DFT results

According to CHGNet 0.3.0 (machine-learned potential), SnS2 (I-42d, tetragonal) (remark: doubtful: it relaxed to a cell whose proportions differ from the given one's by over 8%) has a volume of 28.6 Å³/atom.
At the PET-OMat-S (machine-learned potential) level, AlSc2N3 (C2/m, monoclinic) shows a volume of 10.6 Å³/atom.
According to PBEsol, LaAl2GaO6 (R3, rhombohedral) has a volume of 10.4 Å³/atom.
According to r²SCAN, Mg4AsCl5 (P-62m, hexagonal) has a volume of 24.8 Å³/atom.
According to SevenNet-0 (machine-learned potential), Ni2SeS (P-6m2) has a volume of 14.1 Å³/atom.
At the PBE level, VWC (Pmn21, orthorhombic) shows a volume of 11.8 Å³/atom.
According to GFN1-xTB (tight binding), SnSi2Ge5 (P-42m) has a volume of 24.4 Å³/atom.
At the PET-OMat-S (machine-learned potential) level, MgIn2TiN4 (P-6m2, hexagonal) shows a volume of 13.6 Å³/atom.
At the SevenNet-l3i5 (machine-learned potential) level, Si2CGe (R3m, rhombohedral) (remark: doubtful: it relaxed to a cell whose proportions differ from the given one's by over 8%) shows a volume of 15.1 Å³/atom.
At the PET-OMat-S (machine-learned potential) level, Hf3TiAuZn (Cm) shows a volume of 19.3 Å³/atom.
According to r²SCAN, InGaZnO4 (R3m, rhombohedral) has a volume of 11.6 Å³/atom.
According to WC, Mg3AlSi8 (R-3m, rhombohedral) has a volume of 18.7 Å³/atom.
According to PBEsol, NbW2Mo3 (C2/m, monoclinic) has a volume of 15.8 Å³/atom.
According to PBE, roquesite (CuInS2) has a volume of 21.9 Å³/atom. As measured, it has a volume of 21.20 Å³/atom (diffraction).
According to PBEsol, tetragonal AgInS2 has a volume of 23.8 Å³/atom. In the lab, it shows a volume of 24.16 Å³/atom (diffraction).
According to r²SCAN, ThPTe (P4/nmm, tetragonal) has a volume of 26.6 Å³/atom.
According to PET-OMAD-S (machine-learned potential), BaPbMoWO8 (I-4, tetragonal) has a volume of 15.6 Å³/atom.
According to LDA, zinc-blende GaP (F-43m) has a volume of 19.7 Å³/atom. Experimentally, GaP (F-43m) has a volume of 20.24 Å³/atom (diffraction).
According to MACE-MPA-0 (machine-learned potential), AuCu4 (R-3m, rhombohedral) has a volume of 13.6 Å³/atom.
According to Stillinger-Weber (force field), Cd6S4TeSe (C222, orthorhombic) has a volume of 26.7 Å³/atom.
At the SevenNet-0 (machine-learned potential) level, RuNiGeSi (P21) shows a volume of 13.0 Å³/atom.
At the r²SCAN level, YSc5N6 (C2/m, monoclinic) shows a volume of 12.0 Å³/atom.
According to GFN1-xTB (tight binding), Al6GaBP8 (F-43m, cubic) has a volume of 20.4 Å³/atom.
At the PBEsol level, InAl3AsP3 (Cm, monoclinic) shows a volume of 22.1 Å³/atom.
According to PBE, anatase TiO2 (I41/amd) has a volume of 11.7 Å³/atom. Experiment gives TiO2 (I41/amd) a volume of 11.17 Å³/atom (diffraction).
At the MACE-MPA-0 (machine-learned potential) level, hexagonal GeSb2Te4 shows a volume of 30.4 Å³/atom.
At the PET-OMat-S (machine-learned potential) level, scheelite-type YVO4 (I41/a) shows a volume of 12.2 Å³/atom. Measurements on YVO4 (I41/amd) find a volume of 13.28 Å³/atom (diffraction).
According to PBEsol, In6Al4As8SbP (P1, triclinic) has a volume of 26.2 Å³/atom.
According to PBE, HfZrCN (P4/mmm) has a volume of 12.4 Å³/atom.
At the LDA level, NiAuSn8 (C222) shows a volume of 22.9 Å³/atom.
At the CHGNet 0.3.0 (machine-learned potential) level, TiNbO4 (Cmmm, orthorhombic) shows a volume of 11.5 Å³/atom.
According to MEAM (force field), NiAl2 (P-3m1) has a volume of 14.1 Å³/atom.